Simulation summary

At the PBEsol level, Ti3SiCN3 (P4mm) shows an E<sub>f</sub> of -1.2 eV per atom.
In experiments on Zr3Al (Pm-3m), the volume is 21.18 Å³/atom (diffraction). At the revPBE level, Zr3Al (Pm-3m) shows an average volume per atom of 21 Å^3/atom.